Computed values

[rVV10] GdAs (space group Fm-3m): unit-cell edge length a = 5.927 Å; vs observed: a = 5.86 Å